Ge2AsSe [R-3m] by PBEsol → cell volume per atom 20.0 Å³ per atom
NaTl3Cl4 [R3m] by r²SCAN+rVV10 → cell volume per atom 29.5 Å³ per atom
UPb6O12 [R3] by r2SCAN → cell volume per atom 15.7 Å³ per atom
V8O10CF8 [P-1] by r²SCAN+U → cell volume per atom 12.1 Å³ per atom
Au5Na3S4 [R-3m] by r2SCAN → cell volume per atom 23.0 Å³ per atom
Au4Be3 [I4/mmm] by r2SCAN → cell volume per atom 13.5 Å³ per atom
TiZr3O8 [I-42m] by r2SCAN → cell volume per atom 11.1 Å³ per atom
Cs2Au2CdP2 [C2/m] by r²SCANh → cell volume per atom 38.2 Å³ per atom
Sn6HfS8 [Fm-3m] by r2SCAN → cell volume per atom 25.3 Å³ per atom
scandium(III) telluride [C2/m] by optB86b-vdW → cell volume per atom 29.4 Å³ per atom [observed: Sc2Te3 (Fddd): volume 29.41 Å³/atom (298 K, diffraction)]
CdHf2N [P63/mmc] by r2SCAN → cell volume per atom 16.8 Å³ per atom
Ga4BiSb3 [I-42m] by r2SCAN → cell volume per atom 29.6 Å³ per atom